Calculated properties

When orthorhombic Fe2RhCo in Cmcm (biaxially strained by +3% in the (001) plane) is calculated with GGA-PBE, the cell parameter a is 6.039 angstrom, the unit-cell edge length b is 8.559 angstrom, the c-axis lattice parameter is 4.024 angstrom, the crystallographic density Dx is 8.733 g/cm^3, the average nearest-neighbour interatomic distance is 2.492 angstrom and the shortest center-to-vertex distance in the Rh coordination polyhedron is 2.566 angstrom. When rhombohedral AgCrS2 in R3m (biaxially strained by -1.5% in the (0001) plane) is calculated with GGA-PBEsol, the cell parameter a is 3.423 angstrom, the c-axis lattice parameter is 20.23 angstrom, the crystallographic density Dx is 5.436 g/cm^3, the average nearest-neighbour interatomic distance is 2.365 angstrom, the shortest center-to-vertex distance in the S coordination polyhedron is 2.341 angstrom and the first-shell S bond distance (max.) is 2.644 angstrom. Experiment gives unstrained AgCrS2 (rhombohedral, R3m) a = 3.496, c = 20.53 Å. When tetragonal Pb2HfNbO6 in P4/mmm is calculated with GGA-PBEsol, the cell parameter a is 4.071 angstrom, the c-axis lattice parameter is 8.158 angstrom, the crystallographic density Dx is 9.601 g/cm^3, the average nearest-neighbour interatomic distance is 2.194 angstrom, the shortest center-to-vertex distance in the Hf coordination polyhedron is 2.036 angstrom and the first-shell Hf bond distance (max.) is 2.072 angstrom. We ran GGA-PBEsol on SnSiO4 in P2 (-0.8% biaxial strain in the (100) plane) and found that its cell parameter a is 5.760 angstrom, its unit-cell edge length b is 5.234 angstrom, its c-axis lattice parameter is 8.328 angstrom, its crystallographic density Dx is 4.221 g/cm^3, its average nearest-neighbour interatomic distance is 1.725 angstrom and its shortest center-to-vertex distance in the Si coordination polyhedron is 1.636 angstrom. When Zr2HfO6 in I4/mmm (at 3 GPa) is calculated with r²SCAN, the cell parameter a is 3.573 angstrom, the c-axis lattice parameter is 15.16 angstrom, the crystallographic density Dx is 7.838 g/cm^3, the average nearest-neighbour interatomic distance is 2.185 angstrom, the shortest center-to-vertex distance in the Zr coordination polyhedron is 2.192 angstrom and the first-shell Zr bond distance (max.) is 2.194 angstrom. When rhombohedral Cd2AlNbS6 in R3 is calculated with GGA-PBE, the cell parameter a is 6.393 angstrom, the c-axis lattice parameter is 18.42 angstrom, the crystallographic density Dx is 4.103 g/cm^3 and the average nearest-neighbour interatomic distance is 2.414 angstrom. When HfTi2O6 in C2 is calculated with GGA-PBEsol, the cell parameter a is 10.27 angstrom, the crystallographic density Dx is 3.275 g/cm^3, the average nearest-neighbour interatomic distance is 1.821 angstrom and the β (conventional cell) is 90.91 degrees. When rhombohedral Al2NP in R3m (biaxially strained by -1.5% in the (0001) plane) is calculated with GGA-PBE, the cell parameter a is 3.429 angstrom, the c-axis lattice parameter is 17.61 angstrom, the crystallographic density Dx is 2.748 g/cm^3, the average nearest-neighbour interatomic distance is 2.031 angstrom, the shortest center-to-vertex distance in the N coordination polyhedron is 1.910 angstrom and the first-shell N bond distance (max.) is 2.049 angstrom. When monoclinic MoV3O8 in C2/m is calculated with r²SCAN, the cell parameter a is 9.227 angstrom, the unit-cell edge length b is 5.780 angstrom, the c-axis lattice parameter is 4.610 angstrom, the crystallographic density Dx is 5.090 g/cm^3, the average nearest-neighbour interatomic distance is 1.936 angstrom and the β (conventional cell) is 90.71 degrees. We ran GGA-PBEsol on InSb-I and found that its cell parameter a is 6.520 angstrom, its crystallographic density Dx is 5.668 g/cm^3 and its average nearest-neighbour interatomic distance is 2.823 angstrom. As measured, it has a = 6.479 Å (zincblende) and a density of 5.76 g/cm³ (single crystal). We ran rev-vdW-DF2 on monoclinic AlBN2 in Pm (biaxially strained by +2.4% in the (001) plane) and found that its cell parameter a is 3.209 angstrom, its unit-cell edge length b is 2.862 angstrom, its c-axis lattice parameter is 4.388 angstrom, its crystallographic density Dx is 2.773 g/cm^3, its average nearest-neighbour interatomic distance is 1.546 angstrom and its shortest center-to-vertex distance in the B coordination polyhedron is 1.376 angstrom. When trigonal CoNi2Si6 in P-3m1 (biaxially strained by +1% in the (0001) plane) is calculated with GGA-PBE, the cell parameter a is 3.858 angstrom, the c-axis lattice parameter is 9.290 angstrom, the crystallographic density Dx is 4.781 g/cm^3, the average nearest-neighbour interatomic distance is 2.323 angstrom, the shortest center-to-vertex distance in the Si coordination polyhedron is 2.285 angstrom and the first-shell Si bond distance (max.) is 2.725 angstrom. When Cs2SnBrI5 in I4mm is calculated with r²SCAN, the cell parameter a is 8.315 angstrom, the c-axis lattice parameter is 11.67 angstrom, the crystallographic density Dx is 4.524 g/cm^3 and the average nearest-neighbour interatomic distance is 3.107 angstrom. When α-Ta5Si3 is calculated with r²SCAN, the cell parameter a is 6.530 angstrom, the c-axis lattice parameter is 11.87 angstrom, the crystallographic density Dx is 12.98 g/cm^3, the average nearest-neighbour interatomic distance is 2.558 angstrom, the shortest center-to-vertex distance in the Si coordination polyhedron is 2.393 angstrom and the first-shell Si bond distance (max.) is 2.968 angstrom. Experimentally, it has a = 9.88 Å (T1, tetragonal) and a density of 13.3 g/cm³ (β, Si3W5 type). When wurtzite ZnO in P63mc is calculated with r²SCAN, the cell parameter a is 3.238 angstrom, the c-axis lattice parameter is 5.231 angstrom, the crystallographic density Dx is 5.689 g/cm^3 and the average nearest-neighbour interatomic distance is 1.975 angstrom. When it is measured, a = 3.25, c = 5.213 Å (wurtzite, 298 K) and the density is 5.6 g/cm³ (zincite). We ran GGA-PBE on tetragonal LaSbTe in P4/nmm (biaxially strained by +0.8% in the (110) plane) and found that its cell parameter a is 4.435 angstrom, its c-axis lattice parameter is 9.719 angstrom, its crystallographic density Dx is 6.745 g/cm^3, its average nearest-neighbour interatomic distance is 3.208 angstrom, its shortest center-to-vertex distance in the Te coordination polyhedron is 3.252 angstrom and its first-shell Te bond distance (max.) is 3.413 angstrom. Measurements on unstrained LaSbTe (P4/nmm) find a = 4.44 Å.